First-principles data

Crystal  Space group  Case  Method  Remark  Result  experiment
InBeN  Cmce, orthorhombic  (0 0 1)-oriented surface, 10.1 Å thin film  DFT-PBE  doubtful: it includes the strain energy of another functional's geometry  surface energy σ 1.33 J m⁻²  -
In2Al3As5  R3m, rhombohedral  -  PET-OMAD-S (machine-learned potential)  -  E_form -0.32 eV/atom  -
zinc-blende GaP  F-43m  (110) surface, 11.7 Å film  DFT-PBEsol  -  ionization potential 5.35 eV  ionisation energy 6.01 eV ((110) face)
hafnium titanate  Pmma, orthorhombic  -  DFT-PBEsol  -  unit-cell parameter a 3.885 angstrom; unit cell dimension b 3.872 angstrom; lattice parameter c 10.02 angstrom  -